DFT results

Calculations on CrMo2W2C5 in #6 (Amm2 ordering, 25% unlike pairs) with DFT (r2SCAN) yield a cell parameter a of 2.884 Å, a cell parameter along the b axis of 2.799 Å, a length of lattice vector c of 12.50 Å, a mass density of 11.13 g/cm3 and an average nearest-neighbour interatomic distance of 2.159 Å.

Calculations on Ni7Ir in #225 with DFT (PBEsol) yield a cell parameter a of 7.047 Å, a mass density of 11.45 g/cm3, an average nearest-neighbour interatomic distance of 2.491 Å, a distance from iridium to the closest atom in its first coordination shell of 2.491 Å and a distance from Ir to its farthest first-shell neighbor of 2.491 Å.

With r2SCAN+D3(BJ), we obtain for Ti2AsPSe8 in #12 a cell parameter a of 12.06 Å, a cell parameter along the b axis of 6.949 Å, a length of lattice vector c of 8.711 Å, a mass density of 5.165 g/cm3, an average nearest-neighbour interatomic distance of 2.516 Å and a lattice parameter β (conventional cell) of 132.8 degrees.

Calculations on Rh8Cu in I4/mmm (at 16 GPa) with DFT (r2SCAN) yield a cell parameter a of 7.895 Å, a length of lattice vector c of 3.728 Å, a mass density of 12.67 g/cm3, an average nearest-neighbour interatomic distance of 2.628 Å, a distance from rhodium to the closest atom in its first coordination shell of 2.628 Å and a distance from Rh to its farthest first-shell neighbor of 2.640 Å.

Calculations on Ta3WAl12 in Immm (+2% biaxial strain in the (001) plane) with DFT (r2SCAN) yield a cell parameter a of 5.514 Å, a cell parameter along the b axis of 8.604 Å, a length of lattice vector c of 10.75 Å, a mass density of 6.839 g/cm3, an average nearest-neighbour interatomic distance of 2.684 Å and a distance from aluminum to the closest atom in its first coordination shell of 2.665 Å.

Calculations on TiAlLaO5 in #15 with hybrid DFT (HSE06) yield a cell parameter a of 6.844 Å, a cell parameter along the b axis of 8.941 Å, a length of lattice vector c of 7.114 Å, a mass density of 4.880 g/cm3, an average nearest-neighbour interatomic distance of 1.875 Å and a lattice parameter β (conventional cell) of 113.3 degrees.

Calculations on TaZr5Ge4 in #83 (-1% equibiaxial strain in (001)) with DFT (r2SCAN) yield a cell parameter a of 7.012 Å, a length of lattice vector c of 3.804 Å, a mass density of 8.233 g/cm3, an average nearest-neighbour interatomic distance of 2.668 Å, a distance from zirconium to the closest atom in its first coordination shell of 2.733 Å and a distance from Zr to its farthest first-shell neighbor of 2.895 Å.

Calculations on O2BrF in #9 (1 GPa) with HSE06+D3 yield a cell parameter a of 8.944 Å, a cell parameter along the b axis of 5.120 Å, a length of lattice vector c of 6.333 Å, a mass density of 3.400 g/cm3, an average nearest-neighbour interatomic distance of 1.649 Å and a distance from bromine to the closest atom in its first coordination shell of 1.590 Å.

Calculations on SnCs2Cl3Br in #107 with DFT (r2SCAN) yield a cell parameter a of 5.550 Å, a length of lattice vector c of 17.78 Å, a mass density of 3.462 g/cm3 and an average nearest-neighbour interatomic distance of 3.022 Å.

Calculations on Al2Ba4Ge2AsP in #6 with DFT (r2SCAN) (remark: doubtful: two programs disagree under PBEsol) yield a cell parameter a of 8.014 Å.

Calculations on Rh2Ir3 in #139 with DFT (r2SCAN) yield a cell parameter a of 2.709 Å, a length of lattice vector c of 19.20 Å, a mass density of 18.45 g/cm3 and an average nearest-neighbour interatomic distance of 2.700 Å.

With DFT (r2SCAN), we obtain for Al4AgNiRh2 in #38 (10 GPa) a cell parameter a of 4.197 Å, a cell parameter along the b axis of 5.797 Å, a length of lattice vector c of 8.475 Å, a mass density of 7.736 g/cm3, an average nearest-neighbour interatomic distance of 2.511 Å and an average distance from the Ag site to its 14 nearest neighbors of 2.747 Å.

Calculations on Al3GaP2Sb2 in #8 (+1% equibiaxial strain in (001)) with hybrid DFT (HSE06) yield a cell parameter a of 13.83 Å, a cell parameter along the b axis of 4.146 Å, a length of lattice vector c of 7.064 Å, a mass density of 3.804 g/cm3, an average nearest-neighbour interatomic distance of 2.457 Å and a distance from antimony to the closest atom in its first coordination shell of 2.586 Å.

Calculations on Cr3TaS8 in #166 (moments aligned in the same direction) with DFT (PBEsol) yield a cell parameter a of 6.744 Å, a length of lattice vector c of 15.97 Å, a mass density of 4.699 g/cm3 and an average nearest-neighbour interatomic distance of 2.348 Å.

Calculations on Ga5MgPt4 in #8 with DFT (r2SCAN) yield a cell parameter a of 12.95 Å, a cell parameter along the b axis of 4.229 Å, a length of lattice vector c of 7.317 Å, a mass density of 11.58 g/cm3, an average nearest-neighbour interatomic distance of 2.554 Å and a lattice parameter β (conventional cell) of 124.4 degrees.

With hybrid DFT (HSE06), we obtain for HgCdMg2Te4 in #82 (+3% equibiaxial strain in (001)) a cell parameter a of 6.696 Å, a length of lattice vector c of 12.54 Å, a mass density of 5.152 g/cm3, an average nearest-neighbour interatomic distance of 2.827 Å, a distance from magnesium to the closest atom in its first coordination shell of 2.815 Å and a distance from Mg to its farthest first-shell neighbor of 2.817 Å.

With DFT (r2SCAN), we obtain for BaSrMg5Ag5 in Pmmm a cell parameter a of 4.647 Å, a cell parameter along the b axis of 6.033 Å, a length of lattice vector c of 10.29 Å, a mass density of 5.097 g/cm3 and an average nearest-neighbour interatomic distance of 2.961 Å.

Calculations on Al4NiY2Ge2 in #139 (-1.2% equibiaxial strain in (110)) with DFT (r2SCAN) yield a cell parameter a of 4.116 Å, a length of lattice vector c of 19.07 Å, a mass density of 5.033 g/cm3, an average nearest-neighbour interatomic distance of 2.601 Å, a distance from aluminum to the closest atom in its first coordination shell of 2.426 Å and a distance from Al to its farthest first-shell neighbor of 3.062 Å. Measurements on unstrained Al4NiY2Ge2 (I4/mmm) find a = 4.137 Å (polycrystal, powder XRD).

Calculations on UGeTe in #139 with DFT (PBEsol) yield a cell parameter a of 4.066 Å, a length of lattice vector c of 16.84 Å, a mass density of 10.45 g/cm3 and an average nearest-neighbour interatomic distance of 2.943 Å. As measured, it has a = 4.11, c = 17.599 Å (UGeTe type, X-ray powder diffraction) and a density of 9.81 g/cm³ (tetragonal, X-ray density).

With DFT (r2SCAN), we obtain for RhIr3La2Ge4 in #115 a cell parameter a of 4.297 Å, a length of lattice vector c of 10.13 Å, a mass density of 11.07 g/cm3, an average nearest-neighbour interatomic distance of 2.645 Å, a distance from iridium to the closest atom in its first coordination shell of 2.474 Å and a distance from Ir to its farthest first-shell neighbor of 2.511 Å.

Calculations on Ni2PtCoSi4 in #107 (+1.2% equibiaxial strain in (001)) with DFT (r2SCAN) yield a cell parameter a of 3.704 Å, a length of lattice vector c of 14.16 Å, a mass density of 8.272 g/cm3, an average nearest-neighbour interatomic distance of 2.308 Å, a distance from nickel to the closest atom in its first coordination shell of 2.299 Å and a distance from Ni to its farthest first-shell neighbor of 2.299 Å.

Calculations on GaCuPtSc in #216 with DFT (r2SCAN) yield a cell parameter a of 6.265 Å, a mass density of 10.08 g/cm3 and an average nearest-neighbour interatomic distance of 2.713 Å.

With hybrid DFT (HSE06), we obtain for Ba3MgTa2O9 in P-3m1 (at 6 GPa) a cell parameter a of 5.700 Å, a length of lattice vector c of 7.006 Å, a mass density of 7.938 g/cm3, an average nearest-neighbour interatomic distance of 2.140 Å, a distance from barium to the closest atom in its first coordination shell of 2.839 Å and a distance from Ba to its farthest first-shell neighbor of 2.880 Å. In the lab, Ba3MgTa2O9 (1:2 ordered hexagonal perovskite, P-3m1) at ambient pressure shows a density of 7.636 g/cm³ (theoretical density from lattice parameters). In the lab, Ba3MgTa2O9 (P-3m1) at ambient pressure shows a = 5.774, c = 7.094 Å (diffraction).

Calculations on dimanganese trisulfide in #167 (3 GPa) with DFT (PBEsol) yield a cell parameter a of 5.640 Å, a length of lattice vector c of 15.31 Å, a mass density of 4.866 g/cm3, an average nearest-neighbour interatomic distance of 2.246 Å, a distance from sulfur to the closest atom in its first coordination shell of 2.246 Å and a distance from S to its farthest first-shell neighbor of 2.287 Å.